DFT results

Within rVV10, Li2ReBr6 in P-31m (remark: not the ground state) is found to have an atomic volume of 26 Å3/atom.
Within PET-MAD-S 1.6 (machine-learned potential), BaAu2Al2 in C2/m (at p = 0.5 GPa) is found to have an atomic volume of 23 Å3/atom.
Within r2SCAN, ordered Si0.5Sn0.25Ge0.25 in C2/m (remark: doubtful: a label or description may not fit the structure that was computed) is found to have an atomic volume of 26 Å3/atom.
CuAuAl2Se4 in I-4 (at p = 2 GPa) was studied in PBEsol, where its atomic volume equals 22 Å3/atom.
C14 Laves phase TiCr2 (-2% (0001) biaxial strain) was studied in HSE06, where its atomic volume equals 13 Å3/atom. In experiments on unstrained TiCr2 (P63/mmc), the volume is 14.05 Å³/atom (diffraction).
Bi2Se2Te in I4/mmm was studied in HSEsol, where its atomic volume equals 29 Å3/atom. When Bi2Se2Te (R-3m) is measured, the volume is 29.43 Å³/atom (diffraction).
Sc3GeN2 in P63/mmc (at p = 1.5 GPa) was studied in PBEsol, where its atomic volume equals 14 Å3/atom.
Within HSE06, Yb2PdPtSb2 in P-4m2 is found to have an atomic volume of 24 Å3/atom.
Within PET-OMat-S (machine-learned potential), In7AlN4P4 in P3m1 is found to have an atomic volume of 20 Å3/atom.
CaGaAsO in P63mc was studied in HISS, where its atomic volume equals 19 Å3/atom.
Ti3ZrBi2P2 in P-6m2 (at p = 2.5 GPa) was studied in MACE-MPA-0 (machine-learned potential), where its atomic volume equals 19 Å3/atom.
Within rVV10, C11H17NO3 in P1 (-1.5% uniaxial strain along [001]) is found to have an atomic volume of 8 Å3/atom. Experimentally, unstrained C11H17NO3 (P1) has a volume of 8.79 Å³/atom (150 K, diffraction).
CdMnAu2 in Fm-3m was studied in SevenNet-l3i5 (machine-learned potential), where its atomic volume equals 18 Å3/atom.
Within PBEsol, V2RhCo in P4/mmm is found to have an atomic volume of 12 Å3/atom.
Within PET-OMAD-S (machine-learned potential), Cd2LaRh in Cmcm (uniaxial strain ∥ [010]: +2%) (remark: doubtful: it relaxed to a cell whose proportions differ from the given one's by over 8%) is found to have an atomic volume of 22 Å3/atom.
BTe in Fmm2 was studied in r2SCAN+rVV10, where its atomic volume equals 21 Å3/atom.
Within PET-OMat-S (machine-learned potential), Ga2AlB2N5 in R3m (at p = 6 GPa) is found to have an atomic volume of 9 Å3/atom.
Within PET-OMAD-S (machine-learned potential), SrTiO3 in I4/m (+2% (001) biaxial strain) is found to have an atomic volume of 14 Å3/atom. As measured, unstrained SrTiO3 (Pm-3m) has a volume of 11.85 Å³/atom (diffraction).
Within optB88-vdW, MnIrCoSn in F-43m is found to have an atomic volume of 15 Å3/atom.
Within r2SCAN+D3(BJ), CO2 in Cmce (at p = 0.5 GPa) (remark: doubtful) is found to have an atomic volume of 13 Å3/atom. As measured, CO2 (Pa-3) at ambient pressure has a volume of 14.82 Å³/atom (150 K, diffraction).
Within r2SCAN+D3(BJ), Nb2CSe2 in R-3m (+2% biaxial strain in the (0001) plane) is found to have an atomic volume of 18 Å3/atom.
Within MACE-MPA-0 (machine-learned potential), Nb2PdPtGe2 in Pmc21 is found to have an atomic volume of 16 Å3/atom.
ZrW4Se10 in P-3m1 was studied in r2SCAN+rVV10, where its atomic volume equals 21 Å3/atom.
Within MACE-MPA-0 (machine-learned potential), LaCoSi in P4/nmm is found to have an atomic volume of 20 Å3/atom.